First-principles data

Calculations on cadmium indium selenide in I-42m with HSEsol yield a net magnetic moment of 0.00 μB/atom.
With PBE0, we obtain for LiHfON in I41md a volume of 11.0 Å³/atom.
Calculations on hafnium trisulfide in P21/m with DFT-r2SCAN yield a net magnetic moment of 0.00 μB/atom.
Calculations on the calcium gallium arsenide Ca3GaAs3 in Pnma with r2SCAN+rVV10 yield a net magnetic moment of 0.00 μB/atom.
With DFT-HSE06, we obtain for the magnesium hafnium phosphide MgHfP2 in R-3m a formation energy of -1.03 eV/atom.
Calculations on zinc hydroxide in Cmc21 with DFT-HSE06 yield a theoretical band gap of 4.22 eV.
With DFT-PBE, we obtain for the iron cobalt silicide FeCoSi in P-3m1 a density of 7.20 g/cm³, an energy above competing phases of 46 meV/atom, a cohesive energy of 5.23 eV/atom and a states at Fermi level of 0.52 per eV per atom.
Calculations on the hafnium tantalum carbide HfTaC in R-3m with rev-vdW-DF2 yield a density of 13.83 g/cm³ and a states at Fermi level of 0.406 per eV per atom.
With DFT-r2SCAN, we obtain for the vanadium molybdenum silicide VMoSi4 in P4/mmm a shear modulus of 175 GPa and a Young's modulus of 409 GPa.
With DFT-HSE06, we obtain for the cesium yttrium gallium bromide Cs2YGaBr6 in Fm-3m a theoretical least direct gap of 3.79 eV.
With DFT-r2SCAN, we obtain for Ba2LaNbO6 in C2/m a volume of 16.2 Å³/atom. Experiment gives Ba2LaNbO6 (C2/m) a volume of 16.10 Å³/atom (diffraction).
Calculations on the plutonium iron hydride PuFeH8 in Fm-3m with DFT-r2SCAN yield a volume of 6.6 Å³/atom.
With DFT-r2SCAN, we obtain for intermetallic BaCa in P4/mmm a density of 2.70 g/cm³, a cohesive energy of 2.02 eV/atom and a states at Fermi level of 1.35 per eV per atom.
Calculations on CsLi5Te2Cl2 in C222 with DFT-PBE yield a density of 3.10 g/cm³, an energy above competing phases of 61 meV/atom and a cohesive energy of 2.99 eV/atom.
With DFT-r2SCAN, we obtain for the cesium palladium fluoride CsPdF3 in Pm-3m a largest atomic moment of 1.47 μB and a magnetisation of 0.27 T.
With DFT-PBE, we obtain for the tantalum ruthenium tin boride Ta2Ru5SnB2 in P4/mbm a shear modulus of 136 GPa and a Young's modulus of 348 GPa.
With DFT-r2SCAN, we obtain for intermetallic Y7Fe14Co8 in Fm-3m a formation energy of -0.08 eV/atom.
With DFT-PBE, we obtain for NaSrBi in F-43m a density of 4.47 g/cm³, an energy above competing phases of 54 meV/atom and a cohesive energy of 2.43 eV/atom.
Calculations on B4Se5S in P21/m with r2SCAN+rVV10 yield a formation energy of -0.18 eV/atom.
Calculations on Ba2InSbSe5 in Cmc21 with DFT-HSE06 yield a theoretical band gap of 1.48 eV. In the lab, it shows an optical gap of 1.92 eV (at an unstated temperature).
Calculations on intermetallic MnNi2Cd in Fm-3m with DFT-r2SCAN yield a volume of 13.5 Å³/atom.
Calculations on Ba4TiGe3O12 in P1 with DFT-HSE06 yield a theoretical band gap of 5.57 eV.
With DFT-PBE, we obtain for the potassium bismuth hafnium oxide KBiHf2O6 in P21/m a density of 8.31 g/cm³, an energy above competing phases of 32 meV/atom and a cohesive energy of 6.10 eV/atom.
With DFT-r2SCAN, we obtain for intermetallic TaCoOs in P63/mmc a largest atomic moment of 0.52 μB, a magnetisation of 0.00 T, a size of the spin polarisation at Fermi level of 0.0 % and a lead of parallel spins over the best other order of -10 meV per magnetic atom.